Simulation summary

formula	symmetry	system	theory	result	experiment
triclinic MgFeTi2O6	P1, no. 1	-	PBE+U	average volume per atom 10.7 Å^3/atom	-
SnSi5C6	P3m1	-	PET-OMat-S (machine-learned potential)	G_VRH 156.0 GPa; Hill Young's modulus EH 364.6 GPa; second-order elastic constant C11 397.7 GPa; second-order elastic constant C12 86.86 GPa; second-order elastic constant C13 51.03 GPa; second-order elastic constant C33 477.1 GPa	-
rhombohedral Mg2TiGeO6	R3, no. 146	(0001) plane strained biaxially by -3%, remaining dimensions unchanged	DFT-LDA	mean NN distance 1.854 Å; d_min(Mg–first shell) 1.960 Å; longest Mg bond length in the first coordination shell 2.093 Å	-
tetragonal RuO2	P4_2/mnm, no. 136	ε_biax = +1% in the (001) plane	GFN1-xTB (tight binding)	average volume per atom 10.7 Å^3/atom	unstrained RuO2 (P42/mnm): volume 10.46 Å³/atom (diffraction)
fcc Ti	-	-	AM05	average volume per atom 16.7 Å^3/atom	Ti (P63/mmc): volume 17.66 Å³/atom (diffraction)
rock-salt LiCl	Fm-3m, no. 225	ε_biax = +2% in the (111) plane	HSE	calculated minimum direct band gap 7.535 eV	unstrained LiCl (Fm-3m): band gap 9.4 eV
tetragonal SrCaZr2O6	P4/mmm, no. 123	-	GGA-PBE	electron effective mass m* 0.49 m₀	-
Os	P63/mmc	+1% biaxial strain in the (11-20) plane	DFT-LDA	D(E) averaged from about 0.2 eV below to about 0.2 eV above EF 0.598 states/eV per atom; mean magnitude of the group velocity on the Fermi surface 7.976 10⁵ m/s; ΔE vs. the undeformed cell 7.978 meV atom⁻¹; average in-plane stress (tensile positive) 9.278 GPa	-